DFT-r2SCAN gives the (100) surface of Nd11Cu4In9 in Cmmm a WF of 3.51 eV.

DFT-r2SCAN predicts that the perovskite KMgH<sub>3</sub> (3 1 0) surface has a surface energy of 0.58 J m⁻².

DFT-r2SCAN predicts that Pd3Tl2S2 in R-3m has a D<sub>calc</sub> of 9.30 g/cm3, a ΔE vs. competing phases of -20 meV per atom, an E<sub>coh</sub> of 3.62 eV atom⁻¹ and an electronic DOS g(E<sub>F</sub>) of 0.49 per eV per atom.

DFT-PBEsol predicts that La3 Si2 in P4/mbm, tetragonal has a bulk modulus of 62 GPa.

DFT-r2SCAN gives the Ba2 Ga1 Ge1 (0 0 1) surface in Amm2, orthorhombic a surface energy of 0.26 J m⁻².

DFT-HSE06 gives In2 P1 Sb1 in I-42d, tetragonal a mean atomic volume of 30.0 A^3/atom.

diffusion Monte Carlo on cohesion (with LDA's fixed nodes, against r2SCAN) gives B6 Cs2 H6 in Fm-3m, cubic a DMC correction to E<sub>coh</sub> of -0.04 eV atom⁻¹.

r2SCAN+rVV10 predicts that LiAgF2 in R-3m has a mean atomic volume of 11.6 A^3/atom.

an independent-particle absorption spectrum (r2SCAN, shifted to HSE06's gap) gives Bi1 Na3 O4 in P2/c, monoclinic (gap: HSE06, wavelength: 589, thickness: 500) a calculated absorption onset relative to the band gap of 0.32 eV, a refractive index at 589 nm of 2.01 and a birefringence Δn at 589 nm of 0.102.

r2SCAN+U+rVV10 gives Ni1 O11 P4 in P2<sub>1</sub>/c, monoclinic (remark: the magnetic order is undecided) a net spin moment of 0.12 Bohr magnetons per atom.

DFT-r2SCAN gives the As1 P3 Sn2 Zn2 (3 1 0) surface in C2, monoclinic (remark: may be polar) a surface energy of 0.88 J m⁻².

In experiments on Ag1 P1 S4 Zn1 (Pna21), the band gap is 2.76 eV (powder, optical gap). DFT-HSE06 gives Ag1 P1 S4 Zn1 in Pna2<sub>1</sub>, orthorhombic a calculated bandgap energy of 3.48 eV.

DFT-HSE06 gives Au1 In1 Se2 in Fdd2, orthorhombic a calculated bandgap energy of 2.02 eV.

DFT-r2SCAN predicts that TaAu4 in I4/m has a net spin moment of 0.00 Bohr magnetons per atom.

r2SCAN+U predicts that Ba4 Fe4 O11 in P1, triclinic has a calculated smallest direct gap of 0.74 eV.

r2SCAN+U predicts that Cu2 F8 Gd1 Na1 in I422, tetragonal (remark: the magnetic order is undecided) has a maximum local magnetic moment of 6.87 μB, a magnetic polarization J of 0.39 T and a min(E<sub>non</sub>-FM) − E<sub>FM</sub> of -2 meV per magnetic atom.